Computed values

DFT-r2SCAN predicts that CoZrGe in Pnma has a net moment of 0.00 μB per atom.
DFT-HSE06 gives HfCuCsS3 in Cmcm a theoretical band gap of 1.67 eV. When it is measured, the band gap is 1.7 eV (powder, diffuse reflectance).